Simulation summary

## hexagonal Ga₂Sr (P6/mmm)
r²SCAN results
ρ(300 K): 28.0 μΩ cm

## tetragonal Al₂ScZn (P4/mmm)
r²SCAN results
ρ(300 K): 7.5 μΩ cm

## cubic CuInSn (F4̄3m)
PBEsol with spin–orbit coupling results
ρ(300 K): 7.7 μΩ cm

## orthorhombic In₂LaPd (Cmcm)
r²SCAN results
ρ(300 K): 78.0 μΩ cm

## NaCl-type BiPu
PBEsol results
ρ(300 K): 54.0 μΩ cm

## hexagonal BrLa₅Sb₃ (P6₃/mcm)
PBEsol with spin–orbit coupling results
ρ(300 K): 60.0 μΩ cm

## hexagonal Au₂In₃Mg₃Rh (P6̄2m)
PBEsol with spin–orbit coupling results
ρ(300 K): 18.0 μΩ cm

## hexagonal InLuPt (P6̄2m)
r²SCAN results
ρ(300 K): 35.0 μΩ cm

## Heusler Co₂GeTi
PBEsol results
ρ(300 K): 42.0 μΩ cm

## orthorhombic BaNi₂Si₂ (Cmcm)
r²SCAN results
ρ(300 K): 26.0 μΩ cm

## hexagonal Al₅InLa₅ (P6̄m2)
r²SCAN results
ρ(300 K): 140.0 μΩ cm

## InSnSb (P3m1)
r²SCAN results
ρ(300 K): 20.0 μΩ cm

## monoclinic Nb₇P₄ (C2/m)
PBEsol results
ρ(300 K): 93.0 μΩ cm

## CaIrSi3 (I4mm)
r²SCAN results
ρ(300 K): 33.0 μΩ cm

## tetragonal Al₂LaZn₂ (I4/mmm)
r²SCAN results
ρ(300 K): 14.0 μΩ cm

## rhombohedral Ge₅Te₆ (R3̄m)
PBEsol with spin–orbit coupling results
ρ(300 K): 60.0 μΩ cm

## monoclinic Al₂LaNi₄Y₂ (C2/m)
r²SCAN results
ρ(300 K): 48.0 μΩ cm

## Mg6Cu16Si7-type Ge₇Ni₁₆Zr₆
r²SCAN results
ρ(300 K): 73.0 μΩ cm

## orthorhombic C₂NTi₃ (Immm)
r²SCAN results
ρ(300 K): 13.0 μΩ cm

## hexagonal Ir₃Mo (P6₃/mmc)
PBEsol with spin–orbit coupling results
ρ(300 K): 16.0 μΩ cm

## tetragonal Nb₂RhZr₂ (I4/mmm)
r²SCAN results
ρ(300 K): 36.0 μΩ cm

## orthorhombic GdSn₂ (Cmcm)
PBEsol results
ρ(300 K): 28.0 μΩ cm

## FeSi-type AlPt
PBEsol with spin–orbit coupling results
ρ(300 K): 31.0 μΩ cm
measured: resistivity = 51 μΩ cm (cubic chiral B20 (FeSi type), single crystal, 300 K, electrical transport)

## orthorhombic In₅Sr₃ (Cmcm)
r²SCAN results
ρ(300 K): 43.0 μΩ cm

## tetragonal Ga₂Pd₂Sm (I4/mmm)
r²SCAN results
ρ(300 K): 24.0 μΩ cm

## La2Rh2In (P4/mbm)
r²SCAN results
ρ(300 K): 130.0 μΩ cm

## rhombohedral N₂ScZr (R3̄m)
r²SCAN results
ρ(300 K): 13.0 μΩ cm

## cubic NiSi₂ (Fm3̄m)
r²SCAN results
ρ(300 K): 12.0 μΩ cm
measured: resistivity = 50 μΩ cm (approximate)

## hexagonal MnSn (P6/mmm)
PBEsol results
ρ(300 K): 77.0 μΩ cm

## tetragonal GePd₅Ti (P4/mmm)
r²SCAN results
ρ(300 K): 24.0 μΩ cm

## rhombohedral Mo₂Nb₂W₃ (R3̄m)
r²SCAN results
ρ(300 K): 5.5 μΩ cm

## orthorhombic CuPdRhTi (Pmmm)
r²SCAN results
ρ(300 K): 14.0 μΩ cm